First-principles data

HSE12s predicts that AlSnSe₃ (P3̄1m, #162) has a calculated Eg (direct) of 1.576 eV. SevenNet-0 (machine-learned potential) gives Zr2Mo3Al (R-3m) a formation energy per atom of -0.31 eV atom⁻¹. DFT-PBEsol predicts that wolframite indium tantalate (+0.5% uniaxial strain along [010]) has an atomic volume of 12.1 Å3/atom. In the lab, unstrained InTaO4 (P2/c) shows a volume of 11.98 Å³/atom (diffraction). Stillinger-Weber (force field) predicts that Hg₃ZnSTe₃ (Amm2, #38) has an atomic volume of 29.7 Å3/atom. BEEF-vdW predicts that Zn₄SeS₂Te (Pmm2, #25) (remark: doubtful: it relaxed to a cell whose proportions differ from the given one's by over 8%) has a formation energy per atom of -0.52 eV atom⁻¹. DFT (r2SCAN) predicts that LaScTa₂O₈ (C2, #5) has a softest optical mode frequency at q = 0 (negative if unstable) of 81.94 cm^-1. SCAN+rVV10 predicts that Sb₂BiPTe₂Se₄ (Cm, #8) has a me* of 0.21 m0. DFT-PBEsol gives Pb₂SnGeAs₄ (I4̄, #82) (remark: doubtful: it relaxed to a cell whose proportions differ from the given one's by over 8%; without LO-TO splitting) a top zone-centre optical mode of 253 cm^-1. r²SCAN-L gives Y₃TiN₄ (Cmmm, #65) a formation energy per atom of -1.80 eV atom⁻¹. mBEEF predicts that V₂PdN (P6₃/mmc, #194) has a N(E) within ~0.2 eV of EF of 0.623 states/eV per atom. DFT (r2SCAN) predicts that CaCu₄As₂ (R3̄m, #166) (+6.75% shear strain between [0001] and [1-100]) (remark: without LO-TO splitting) has a top zone-centre optical mode of 233 cm^-1. DFT (r2SCAN) gives Cr₃N (P6̄m2, #187) (on the lattice of Co3N) (remark: without LO-TO splitting) a top zone-centre optical mode of 640 cm^-1. DFT (r2SCAN) gives CuIn₅ (P4/mmm, #123) (remark: without LO-TO splitting) a top zone-centre optical mode of 126 cm^-1. PET-OMat-S (machine-learned potential) gives BaPt4In (F-43m) an atomic volume of 20.3 Å3/atom. hybrid DFT (HSE06) predicts that TiRh₂In (P4/mmm, #123) (remark: doubtful: the cell is unstable against strain in DFT) has a c11 of 207.7 GPa, a c12 of 234.6 GPa, a c13 of 144.5 GPa, a c33 of 267.1 GPa and a c44 of 75.09 GPa. PBEsol+DMFT predicts that TaVN (P3̄m1, #164) has a largest screened d-shell local moment in the paramagnetic phase of 0.143 μ_B, a largest unscreened (instantaneous) d-shell local moment of 1.796 μ_B and a quasiparticle mass enhancement factor m*/mb of 1.162. DFT (r2SCAN) predicts that AcLuO₂Se (C2/m, #12) has a me* of 0.47 m0. DFT-PBEsol gives CsKNb2O6 (R3m) (remark: doubtful: the cell is unstable against strain in DFT) a c11 of 187.7 GPa, a c12 of 64.83 GPa, a c13 of 33.41 GPa, a c33 of 192.2 GPa and a c44 of 19.42 GPa. DFT (r2SCAN) gives VGa₂F₄ (I4/mmm, #139) a total magnetic moment per atom of 0.30 Bohr magnetons per atom. PET-OMAD-S (machine-learned potential) gives W₃Te (Pm3̄n, #223) a formation energy per atom of 0.71 eV atom⁻¹. r²SCAN+rVV10+SOC predicts that ordered Sn₁.₅Si₁.₅Pb (Amm2, #38) (at 2 GPa) has an atomic volume of 28.8 Å3/atom. DFT-PBEsol gives Mg4Hg2Se4TeS (Cm) (remark: doubtful) a one-third of the trace of the high-frequency dielectric tensor of 6.956 and a long-wavelength refractive index n∞ averaged over polarisation directions of 2.637. SevenNet-0 (machine-learned potential) gives A15 trimolybdenum silicide an atomic volume of 14.9 Å3/atom. Experimentally, Mo3Si (Pm-3n) has a volume of 14.58 Å³/atom (diffraction). DFT-PBEsol gives KAlSe₂ (I4/mcm, #140) a me* of 0.21 m0.